[optB88-vdW] GeSi3O8 [Immm], at 4 GPa: theoretical bandgap energy = 4.15 eV
[PBEsol] V₂HfMoSe₈ [Cmmm]: theoretical bandgap energy = 0.00 eV
[PBEsol] MgZr₂As₃Cl [P4/mmm]: softest optical mode frequency at q = 0 (negative if unstable) = 47.66 cm⁻¹
[GFN1-xTB (tight binding)] fluorite-type cobalt disilicide [Fm-3m], -2.25% biaxial strain in the (111) plane: V/N = 13.4 A^3/atom; vs observed: unstrained CoSi2 (Fm-3m): volume = 12.87 Å³/atom (diffraction)
[PBE] WMoCo3Ru3 [P-6m2], at 20 GPa: volume change = -5.922 %
[GW (G0W0 from PBE)] cubic perovskite barium titanate, -3% uniaxial strain along [111]: theoretical bandgap energy = 2.98 eV; vs observed: unstrained BaTiO3 (Pm-3m): band gap = 3.41 eV (thermal gap from high-temperature equilibrium conductivity (above 600 C), conductivity minimum vs PO2)
[GFN1-xTB (tight binding)] HfW₃Se₈ [P1]: theoretical bandgap energy = 0.00 eV
[rVV10] Sn₃Si₄C₃Ge₄ [R3m]: V/N = 19.2 A^3/atom
[r²SCAN+rVV10] titanium disulfide [P-3m1]: D(E) averaged from about 0.2 eV below to about 0.2 eV above EF = 0.102 states/eV per atom
[PBE+U] Ca₅Cr₅O₁₄ [P-3m1]: cell parameter a = 5.571 Å, unit-cell parameter c = 11.31 Å
[LDA (VWN)] hexagonal La2O2S [P-3m1], +0.75% biaxial strain in the (0001) plane: theoretical bandgap energy = 2.87 eV
[revPBE+D3] SnGeO4 [Pmn21], +1.5% uniaxial strain along [100]: hole conductivity effective mass (directional harmonic mean) = 1.545 m_0